First-principles data

beta-PbO [Pbcm] | rVV10 | calculated largest energy gap near the Fermi level: 1.843 eV | calculated energy gap between occupied and unoccupied states: 1.843 eV; vs experiment: band gap = 2.7 eV (at an unstated temperature)
Ag2PdF4, (010) film, about 9 Å thick (on the ordered crystal's own axes), with H for the outermost F | r2SCAN-L | electron affinity: 4.74 eV
intermetallic IrNi5 [P-62m, hexagonal] | r²SCAN | net spin moment: 0.76 μB per atom
SeTeY2 [P4mm, tetragonal], Se_Te^{×}, 32-atom cell, from the pure elements | optB88-vdW (remark: doubtful: it includes the strain energy of another functional's geometry) | energy of formation: -1.05 eV